Computed values

According to LDA, AlGa2As3 (11-20) in #156 (10.0 Å film) has a conduction band minimum below the vacuum level of 4.33 eV. According to PBEsol, a two-dimensional crystal of W2Mo2Te5Se3 (remark: doubtful) has a conduction band minimum below the vacuum level of 3.71 eV. At the PBE level, ordered Mg0.5Zn0.5O (1 0 0) in #40 (4.9 Å film) shows a conduction band minimum below the vacuum level of 3.53 eV. At the PBE level, a two-dimensional crystal of SnPtSSe3 in #6 (1 layer) (remark: doubtful) shows a conduction band minimum below the vacuum level of 4.58 eV. Experiment gives ZnO (P63mc) an electron affinity of 4.2 eV. At the HSE06@PBE level, ZnO (1 1 0) in #216 (6.4 Å film) shows a conduction band minimum below the vacuum level of 4.42 eV. According to LDA, the (100) surface of GaAlN2 in Pmn21 (6.3 Å film) has a conduction band minimum below the vacuum level of 3.96 eV. At the r2SCAN level, a sheet of Sb4Se3Te3 in P2/m (2 layers) shows a conduction band minimum below the vacuum level of 4.69 eV. At the PBE level, ordered In0.25Al0.75As (0 1 0) in #8 (8.2 Å film) shows a conduction band minimum below the vacuum level of 3.98 eV. At the r2SCAN level, GaAlNP (11-20) in #160 (10.3 Å film) shows a conduction band minimum below the vacuum level of 4.20 eV. At the HSE06 level, a two-dimensional crystal of Ge4H (with F for the outermost H) shows a conduction band minimum below the vacuum level of 6.71 eV. According to rev-vdW-DF2, a sheet of Tl2O in R-3m (2 layers) has a conduction band minimum below the vacuum level of 4.01 eV. At the PBE+D3 level, a two-dimensional crystal of As2Te3 in #12 (2 layers) shows a conduction band minimum below the vacuum level of 4.18 eV. According to PBEsol, a neutral tellurium vacancy defect (VTe) in a sheet of MoSTe (under +1% of biaxial strain in its plane, 36-atom cell) (remark: doubtful) has a conduction band minimum below the vacuum level of 3.97 eV. According to LAK, NaNO2 (1 0 0) in #44 (8.9 Å film) has a conduction band minimum below the vacuum level of 3.10 eV. At the r²SCAN+rVV10 level, a two-dimensional crystal of MgSn2GeO4 in #6 (1 layer) (remark: doubtful) shows a conduction band minimum below the vacuum level of 2.11 eV. At the r2SCAN level, Ga6P3Sb2As (1 0 0) in #5 (12.3 Å film) shows a conduction band minimum below the vacuum level of 4.00 eV. At the HSE06@PBE level, HfSiC2 (11-20) in #160 (9.8 Å film) shows a conduction band minimum below the vacuum level of 2.64 eV. In the lab, the (110) surface of InP (F-43m) shows an electron affinity of 4.4 eV ((110) face, derived from the photoelectric threshold). According to WC, the (110) surface of zinc-blende InP in F-43m (6.2 Å film) has a conduction band minimum below the vacuum level of 4.68 eV. At the HSE06 level, a two-dimensional crystal of ordered AlSe0.5S0.5 in #186 (3 layers) (remark: doubtful) shows a conduction band minimum below the vacuum level of 3.93 eV. According to optB86b-vdW, a two-dimensional crystal of AlOCl in #59 (3 layers) has a conduction band minimum below the vacuum level of 2.01 eV. At the WC level, the (100) surface of tetragonal SrHfO3 in I4/mcm (11.4 Å film) shows a conduction band minimum below the vacuum level of 2.10 eV. According to PBE, NaAlO2 (0 1 0) in #33 (7.1 Å film) has a conduction band minimum below the vacuum level of 2.70 eV. According to HSE06, the (100) surface of TiBrCl in P4/nmm (6.9 Å film) has a conduction band minimum below the vacuum level of 2.59 eV. At the r²SCAN+rVV10 level, a two-dimensional crystal of ZrSnSSe3 in #8 (1 layer) shows a conduction band minimum below the vacuum level of 5.25 eV.